compound & space group & system & method & remark & result & lab value \\
\hline
Rb₄K₈Tl₄SeCl₁₅ & Cm & - & HSE & - & theoretical largest spacing between adjacent energy levels near the Fermi level 3.063 eV; theoretical energy gap between occupied and unoccupied states 1.088 eV; largest local magnetic moment (spin contribution) 0.603 Bohr magnetons & - \\
YSc₄Al₂N₇ & C2/m & - & HSE & - & theoretical largest spacing between adjacent energy levels near the Fermi level 1.452 eV; theoretical energy gap between occupied and unoccupied states 1.452 eV & - \\
TiPbO4 & I41md & neutral O vacancy (next to 1 Pb and 2 Ti), 24-atom cell & r²SCAN+rVV10 & - & theoretical largest spacing between adjacent energy levels near the Fermi level 1.353 eV; theoretical energy gap between occupied and unoccupied states 1.353 eV & - \\
LaY₃Sc₄O₁₂ & Pm & Lu-on-Sc substitution (site 2 of 2), 1 in 8 & HSE & - & theoretical largest spacing between adjacent energy levels near the Fermi level 6.093 eV; theoretical energy gap between occupied and unoccupied states 6.093 eV & - \\
CsCu3O2 & P-3m1 & - & GGA-PBEsol & - & theoretical largest spacing between adjacent energy levels near the Fermi level 1.470 eV; theoretical energy gap between occupied and unoccupied states 1.470 eV & - \\
Cd₅Hg₃Se₆Te₂ & P1 & neutral missing Hg atom (next to 4 Se), 32-atom cell & HSE & - & theoretical largest spacing between adjacent energy levels near the Fermi level 0.968 eV; theoretical energy gap between occupied and unoccupied states 0.000 eV & - \\
LaAuS2 & Pbcm & Y substituting for La, 1 in 8 & GW (G0W0@PBE) & - & theoretical largest spacing between adjacent energy levels near the Fermi level 1.951 eV; theoretical energy gap between occupied and unoccupied states 1.951 eV & - \\
ordered Cd₀.₅Zn₀.₅O & Cmmm & neutral missing O atom (next to 2 Zn), 32-atom cell & HSE & - & theoretical largest spacing between adjacent energy levels near the Fermi level 2.034 eV; theoretical energy gap between occupied and unoccupied states 2.034 eV & - \\
In₅Ga₃Se₆S₂ & P3m1 & - & r²SCAN+rVV10 & - & theoretical largest spacing between adjacent energy levels near the Fermi level 1.015 eV; theoretical energy gap between occupied and unoccupied states 1.015 eV & - \\
GeO & Pca2₁ & H-on-O substitution, 1 in 16 & rVV10 & - & theoretical largest spacing between adjacent energy levels near the Fermi level 1.031 eV; theoretical energy gap between occupied and unoccupied states 0.300 eV & - \\
ordered CdSe₀.₄Te₀.₆ & Cm & - & HSE & - & theoretical largest spacing between adjacent energy levels near the Fermi level 1.316 eV; theoretical energy gap between occupied and unoccupied states 1.316 eV & CdSe0.4Te0.6 (alloy): band gap = 1.32 eV (minimum of gap versus composition) \\
zinc-blende BeSe & F-43m & - & DFT-LDA & - & theoretical largest spacing between adjacent energy levels near the Fermi level 2.501 eV; theoretical energy gap between occupied and unoccupied states 2.501 eV & band gap = 4.2 eV \\
Hg2AsCl2 & C2/m & neutral As interstitial, 40-atom cell & PBEsol+D3(BJ) & - & theoretical largest spacing between adjacent energy levels near the Fermi level 0.868 eV; theoretical energy gap between occupied and unoccupied states 0.000 eV & - \\
Be₂Sn₂P₃As & C2 & Si-on-Sn substitution, 1 in 12 & r²SCAN & - & theoretical largest spacing between adjacent energy levels near the Fermi level 1.109 eV; theoretical energy gap between occupied and unoccupied states 1.109 eV & - \\
tetradymite-type Sb₂SeTe₂ & R-3m & - & evGW0@r²SCAN & - & theoretical largest spacing between adjacent energy levels near the Fermi level 0.314 eV; theoretical energy gap between occupied and unoccupied states 0.314 eV & band gap = 0.34 eV (296 K, optical transmission) \\
BaMnP₂O₇ & P-1 & neutral P on the Mn site, 44-atom cell & r²SCAN+rVV10 & - & theoretical largest spacing between adjacent energy levels near the Fermi level 2.082 eV; theoretical energy gap between occupied and unoccupied states 2.082 eV & - \\
In₄Ga₄S₃Se₅ & P3m1 & neutral S on the Se site (site 1 of 5), 48-atom cell & DD-RSH-CAM & - & theoretical largest spacing between adjacent energy levels near the Fermi level 1.765 eV; theoretical energy gap between occupied and unoccupied states 1.765 eV & - \\
ZrPtSe₄ & C2/m & - & rVV10 & - & theoretical largest spacing between adjacent energy levels near the Fermi level 0.227 eV; theoretical energy gap between occupied and unoccupied states 0.227 eV & - \\
BaTiS₄ & C2/c & - & r²SCAN0 & - & theoretical largest spacing between adjacent energy levels near the Fermi level 3.239 eV; theoretical energy gap between occupied and unoccupied states 3.239 eV & - \\
TiPtS4 & P-3m1 & neutral Ti-on-Pt antisite, 36-atom cell & r²SCAN+D3(BJ) & - & theoretical largest spacing between adjacent energy levels near the Fermi level 0.235 eV; theoretical energy gap between occupied and unoccupied states 0.235 eV & - \\
InAl₃P₂Sb₂ & Cmm2 & - & mTASK & - & theoretical largest spacing between adjacent energy levels near the Fermi level 1.477 eV; theoretical energy gap between occupied and unoccupied states 1.477 eV & - \\
ZrSSe & P3m1 & Cl-on-Se substitution (site 5 of 5), 1 in 15 & DD-r²SCANH & doubtful & theoretical largest spacing between adjacent energy levels near the Fermi level 0.818 eV; total spin magnetic moment of the cell 0.500 Bohr magnetons; largest local magnetic moment (spin contribution) 0.107 Bohr magnetons & undoped ZrSSe (alloy, P-3m1): band gap = 1.32 eV (optical absorption) \\
MoO₂Cl₂ & - & 2D sheet & HSE & - & theoretical largest spacing between adjacent energy levels near the Fermi level 3.418 eV; theoretical energy gap between occupied and unoccupied states 3.418 eV & - \\
keatite (SiO2) & P43212 & Ag substituting for Si (site 1 of 2), 1 in 12 & GGA-PBEsol & - & theoretical largest spacing between adjacent energy levels near the Fermi level 3.531 eV; theoretical energy gap between occupied and unoccupied states 0.000 eV & undoped SiO2 (amorphous, fused silica): band gap = 9.0 eV (298 K) \\